Simulation summary

PtCoO2 in R-3m; DFT (r2SCAN); a: 2.822 Å; lattice constant c: 17.80 Å [expt.: a = 2.823, c = 17.808 Å (delafossite, hexagonal setting, powder XRD)]
monoclinic InAl<sub>3</sub>N<sub>3</sub>P in Pm, #6, As replacing P, 1 in 4; DFT (r2SCAN); a: 5.600 Å; cell length b: 3.370 Å; lattice constant c: 5.859 Å; average nearest-neighbor distance at the 4-coordinate dopant site: 2.349 Å; change in average atomic volume: 0.726 %
monoclinic AuInSn in C2/m, #12; DFT (r2SCAN); a: 7.614 Å; cell length b: 4.451 Å; lattice constant c: 9.135 Å; calculated density: 9.636 g/cc; avg. NN distance r<sub>NN</sub>: 2.791 Å; average distance from Sn to its 3 nearest neighbors: 2.869 Å
monoclinic Sr<sub>2</sub>AuCu in P2<sub>1</sub>/m, #11, Hf replacing Sr (next to 3 Au and 4 Cu), 1 in 16; DFT (r2SCAN); a: 6.107 Å; cell length b: 4.521 Å; lattice constant c: 8.642 Å; average nearest-neighbor distance at the 7-coordinate dopant site: 2.919 Å; change in average atomic volume: -3.271 %
monoclinic AgAs<sub>2</sub> in P2<sub>1</sub>/c, #14, Cu replacing Ag, 1 in 8; DFT (r2SCAN); a: 6.382 Å; cell length b: 5.448 Å; lattice constant c: 8.395 Å; average nearest-neighbor distance at the 5-coordinate dopant site: 2.561 Å; change in average atomic volume: -1.881 %
KNa4CuO2Se in P4/mmm; DFT (r2SCAN); a: 4.615 Å; lattice constant c: 8.738 Å
tetragonal Cd<sub>4</sub>HgO<sub>5</sub> in I4/m, #87; DFT (r2SCAN); a: 7.543 Å; lattice constant c: 4.730 Å; calculated density: 9.011 g/cc; avg. NN distance r<sub>NN</sub>: 2.336 Å; shortest interatomic distance: 2.329 Å
rhombohedral Ca<sub>2</sub>MnI<sub>6</sub> in R-3, #148; r2SCAN+rVV10; a: 7.547 Å; lattice constant c: 20.76 Å; calculated density: 4.362 g/cc; avg. NN distance r<sub>NN</sub>: 2.974 Å; average spacing between adjacent layers: 6.919 Å
monoclinic HfZr<sub>3</sub>Se<sub>6</sub>Te<sub>2</sub> in Cm, #8; r2SCAN+D3(BJ); a: 26.43 Å; cell length b: 3.829 Å; lattice constant c: 6.630 Å
orthorhombic Fe<sub>2</sub>CoPt<sub>3</sub>Ni<sub>2</sub> in Pmmm, #47, Mn replacing Fe, 1 in 8; DFT (r2SCAN); a: 3.627 Å; cell length b: 3.803 Å; lattice constant c: 7.514 Å; average nearest-neighbor distance at the 12-coordinate dopant site: 2.658 Å; change in average atomic volume: 0.315 %
Ti4GaC3 in P63/mmc, N substituting for C (site 2 of 2), 16.7% N; DFT (r2SCAN); a: 3.071 Å; lattice constant c: 23.08 Å; average nearest-neighbor distance at the 6-coordinate dopant site: 2.134 Å; change in average atomic volume: -1.060 %
monoclinic Hf<sub>2</sub>ZrTiSe<sub>8</sub> in C2/m, #12; HSE06+D3; a: 12.55 Å; cell length b: 7.400 Å; lattice constant c: 8.968 Å; calculated density: 6.297 g/cc; avg. NN distance r<sub>NN</sub>: 2.606 Å; cell angle beta (conventional cell): 134.4 °
tetragonal V<sub>6</sub>MoMn in P4/mmm, #123; DFT (r2SCAN); a: 4.186 Å; lattice constant c: 5.967 Å; calculated density: 7.251 g/cc; avg. NN distance r<sub>NN</sub>: 2.555 Å; average distance from Mo to its 8 nearest neighbors: 2.602 Å
rhombohedral Sr<sub>2</sub>CuGa in R3m, #160, Na replacing Sr (site 1 of 2), 1 in 14; DFT (r2SCAN); a: 4.380 Å; lattice constant c: 23.95 Å; average nearest-neighbor distance at the 6-coordinate dopant site: 3.169 Å; change in average atomic volume: -1.297 %
Pb7S3Se4 in C2/m; DFT (r2SCAN); a: 7.456 Å; cell length b: 4.307 Å; lattice constant c: 24.74 Å
Zr<sub>2</sub>S<sub>3</sub>Se, Cl replacing S (site 1 of 3) in a sheet, 1 in 18; DFT (r2SCAN); a: 3.710 Å; cell length b: 6.432 Å; vertical distance between the top and bottom atoms: 3.137 Å; average nearest-neighbor distance at the 3-coordinate dopant site: 2.731 Å; areal strain based on area per atom: -0.494 %
2H-ScCuO<sub>2</sub>, Lu replacing Sc, 25% Lu; hybrid DFT (HSE06); a: 3.280 Å; lattice constant c: 11.39 Å; average nearest-neighbor distance at the 6-coordinate dopant site: 2.193 Å; change in average atomic volume: 3.730 %
tetragonal Sr<sub>4</sub>BiTe<sub>2</sub>Br in I4/mmm, #139; hybrid DFT (HSE06); a: 6.666 Å; lattice constant c: 13.51 Å; calculated density: 4.950 g/cc; avg. NN distance r<sub>NN</sub>: 3.306 Å; shortest interatomic distance: 3.259 Å
monoclinic CdZn<sub>3</sub>STe<sub>3</sub> in Pm, #6, Br replacing Te (site 3 of 6), 1 in 12; DFT (r2SCAN); a: 10.21 Å; cell length b: 4.225 Å; lattice constant c: 10.28 Å; average nearest-neighbor distance at the 4-coordinate dopant site: 2.778 Å; change in average atomic volume: -0.121 %
monoclinic GaNbO<sub>4</sub> (gallium niobate) in C2/m, #12, Sn replacing Ga, 1 in 6; DFT (r2SCAN); a: 12.58 Å; cell length b: 3.815 Å; lattice constant c: 6.678 Å; average nearest-neighbor distance at the 6-coordinate dopant site: 2.051 Å; change in average atomic volume: 2.090 %
cubic FeCo<sub>2</sub>Ga in Fm-3m, #225, Au replacing Co, 1 in 16; DFT (r2SCAN); a: 5.726 Å; average nearest-neighbor distance at the 8-coordinate dopant site: 2.586 Å; change in average atomic volume: 2.936 %
trigonal RuCo in P3m1, #156; DFT-PBEsol; a: 2.617 Å; lattice constant c: 20.17 Å
delta-Pd<sub>2</sub>Al<sub>3</sub>, Pb replacing Pd, 5.56% Pb; DFT (r2SCAN); a: 4.259 Å; lattice constant c: 5.175 Å; average nearest-neighbor distance at the 11-coordinate dopant site: 2.900 Å; change in average atomic volume: 2.263 %
monoclinic Sn<sub>3</sub>Si<sub>5</sub>CGe<sub>7</sub> in Cm, #8; DFT (r2SCAN); a: 6.888 Å; cell length b: 3.977 Å; lattice constant c: 26.25 Å
tetragonal BaPd<sub>4</sub>Ge<sub>4</sub> in I4/m, #87; DFT (r2SCAN); a: 8.655 Å; lattice constant c: 4.809 Å; calculated density: 7.868 g/cc; avg. NN distance r<sub>NN</sub>: 2.603 Å; shortest interatomic distance: 2.503 Å
tetragonal K<sub>2</sub>NbCl<sub>6</sub> (potassium hexachloroniobate(IV)) in P4/mnc, #128; DFT (r2SCAN); a: 6.913 Å; lattice constant c: 10.23 Å
orthorhombic Pd<sub>2</sub>In in Pnma, #62; DFT (r2SCAN); a: 5.682 Å; cell length b: 4.211 Å; lattice constant c: 8.325 Å; calculated density: 10.93 g/cc; avg. NN distance r<sub>NN</sub>: 2.736 Å; shortest interatomic distance: 2.726 Å
cubic TaNb<sub>6</sub>In in Pm-3, #200; DFT (r2SCAN); a: 5.290 Å
Ti<sub>5</sub>Al<sub>2</sub>C<sub>3</sub> MAX phase, Pd replacing Al, 1 in 8; DFT (r2SCAN); a: 3.058 Å; lattice constant c: 48.57 Å; average nearest-neighbor distance at the 12-coordinate dopant site: 2.970 Å; change in average atomic volume: -0.274 %
Ca2B2SiO7 in P-421m, S substituting for O (next to 2 B), 1 in 28; DFT (r2SCAN); a: 7.201 Å; lattice constant c: 4.883 Å; average nearest-neighbor distance at the 2-coordinate dopant site: 1.844 Å; change in average atomic volume: 4.388 %
CaRh6Ge3Sb in P-6m2, Sn substituting for Ge, 1 in 9; DFT (r2SCAN); a: 7.344 Å; lattice constant c: 3.857 Å; average nearest-neighbor distance at the 6-coordinate dopant site: 2.634 Å; change in average atomic volume: 1.428 %
monoclinic NiC<sub>2</sub>N<sub>2</sub>S<sub>2</sub> in C2/m, #12; r2SCAN+rVV10; a: 10.39 Å; cell length b: 3.610 Å; lattice constant c: 6.058 Å [expt.: a = 10.507, b = 3.619, c = 6.163 Å (1.5 K, neutron powder diffraction, on the paper's own axes)]